formula, space group, system, theory, remark, result, experimental value
gaseous Si(NMe2)(OMe)2, -, name: (dimethylamido)dimethoxosilicon, binary-encounter-Bethe (BEB) theory on G0W0 levels//ωB97X-D3(BJ), not checked against measurements, total electron-impact ionization cross section at 50 eV 19.9 Å²; total electron-impact ionization cross section at 70 eV 21.2 Å²; total electron-impact ionization cross section at 100 eV 20.8 Å²; total electron-impact ionization cross section at 200 eV 16.7 Å²; total electron-impact ionization cross section at 500 eV 9.89 Å²; total electron-impact ionization cross section at 1000 eV 6.01 Å², -
Si2N2O, Cmc21, "sinoite structure, axes c < b < a", PBEsol, -, lattice constant a 8.926 Å; lattice constant b 5.519 Å; lattice constant c 4.867 Å, "a = 8.891, b = 5.478, c = 4.83 Å (diffraction, on the paper's own axes)"
GaN (gallium nitride), -, "Ge-vacancy pair (Ge_Ga–Va_N), net spin 0 μB at charge +2 and 1 μB at charge +1, in a metastable form at charge +1", HISS, the pair isn't bound at some charges; such values missed their lab check, emission width at 0 K (hole capture at charge +1) 0.38 eV, -
SiO2 on the basal planes of 4H-SiC, -, C atom (bonded to 1 C at 1.51 Å and 3 Si at 1.94 to 1.98 Å; 1.6 Å from the defect's centre; 6.3 Å into the 4H-SiC from the interface at the Si face (0001) of 4H-SiC) at a Si vacancy (charge +2; 5.8 Å into the 4H-SiC from the interface at the Si face (0001) of 4H-SiC) in a stack, HSE06 ΔSCF, atoms' shifts narrowly missed their lab check; one small model of the interface; atoms move off their sites, core-level C 1s binding-energy shift (relative to the mean line inside the 4H-SiC without the defect) 1.83 eV, -
"β-phase Si3N4(0001) with mixed surface termination, 6.0 NH2 plus 6.0 NH per nm²", -, "etch step (*N)SiF3 + HF(g) + H2O(g) → *NH + H2O(g) + SiF4(g) (HF breaking the last Si-N back bond, with H2O as the proton's relay; once the site has reacted with 2 HF; the site also has a dative bond), 1.50 nm² cell", HSE06-D3(BJ)//r²SCAN+rVV10, not checked against measurements; the reference surface relaxed to a lower form, "reaction energy (from the separated reactants to the separated products) -0.46 eV; reaction energy (from the separated reactants to the adsorbed products, before desorption) -1.85 eV; desorption energy of both gaseous products 1.39 eV", -
P21/c monoclinic phase of ZrO2 with Nd dopants at 6.25% of cation sites and charge-neutralizing O vacancies at 1.56% of sites, -, "clamped to the polar phase's (111) plane at +2% biaxial strain, in its own lowest orientation, one quasi-random Zr30Nd2O63 cell", PBEsol, not checked against measurements, shortest edge of the pseudocubic cell 4.994 Å; middle edge of the pseudocubic cell 5.148 Å; longest edge of the pseudocubic cell 5.351 Å, -
cristobalite-like germanium diselenide, "I-42d, tetragonal", Ni on the Ge site (Ni_Ge), HSE06, -, "distance from the Ni atom to its nearest neighbour, Se (charge +1) 2.36 Å; displacement of the Ni atom from the lattice site (charge +1) 0.73 Å; distance from the Ni atom to its nearest neighbour, Se (charge 0) 2.28 Å; displacement of the Ni atom from the lattice site (charge 0) 0.04 Å; distance from the Ni atom to its nearest neighbour, Se (charge -1) 2.32 Å; displacement of the Ni atom from the lattice site (charge -1) 0.01 Å", -
"(100) crystal plane of beta-phase ZrF4, as a surface", -, "ligand transfer F* + CH3OH → OCH3* + HF, which hands OCH3 to a top Zr atom (originally bonded to 6 F), 1.54 nm² cell", r²SCAN+rVV10, the saddle may be that of another motion, zero-point correction to the activation barrier (from the adsorbed state) -0.10 eV; zero-point correction to the transition-state energy (relative to the separated reactants) 0.00 eV, -
GaAs (gallium arsenide), -, "Zn-vacancy pair (Zn_Ga–Va_As), net spin 0 μB at charge +2 and 1 μB at charge +1", r²SCAN, one charge is never the lowest (negative U); such values missed their lab check, "relaxation energy (charge +2, from the geometry of charge +1) 0.48 eV; Huang Rhys factor (charge +2, from the geometry of charge +1) 39; effective phonon energy (charge +2, along the +2/+1 configuration coordinate) 12 meV; relaxation energy (charge +1, from the geometry of charge +2) 0.36 eV; Huang Rhys factor (charge +1, from the geometry of charge +2) 31; effective phonon energy (charge +1, along the +2/+1 configuration coordinate) 11 meV", -
a-In–Ga–Zn–O with cation ratio In:Ga:Zn = 5:1:6, -, "In atom (bonded to 6 O and 1 H; to 6 O without the defect; 2.08 Å from the defect) at interstitial H (charge -1; as H on metal; nearest metals In at 1.9 Å, In at 2.1 Å, Zn at 2.7 Å, Zn at 2.9 Å and In at 3.1 Å)", LAK on r²SCAN geometries, "such values missed their lab check, which had only other elements; a learned potential made the glass; usually not the lowest form at this charge", quadrupole coupling C_Q of ¹¹⁵In 263 MHz, -
vacant Ge site near the boundary between HfO2 and a Ge(001) substrate, -, "0.5 Å into the Ge from interface 1, the upper (001) face of Ge against HfO2, at a site bonded to 2 Ge + 2 O", HISS, one site in one model; includes a wider rearrangement of the stack; the same calculation in HSE06 missed its lab check, transition level above valence band of Ge (0/-1) 0.89 eV, -
Hf-O bond cleavage in the Hf(OH)3-OTi(OH)3 cluster model of doped or mixed HfO2 by HF in aqueous solution, -, "3 further explicit waters, etchant at 1 mol/L, a path on which the metal first binds the new group", r²SCAN-D4/SMD//B3LYP-D4, "this method missed its lab check; includes the metal's uptake of water; the metal may hold too few waters; forms with a further bridge, which can be much lower, were left out", "Gibbs energy of the second intermediate relative to the separated reactants (with the bond whole and a new group other than water on the metal, 25 °C) -79.8 kJ/mol", -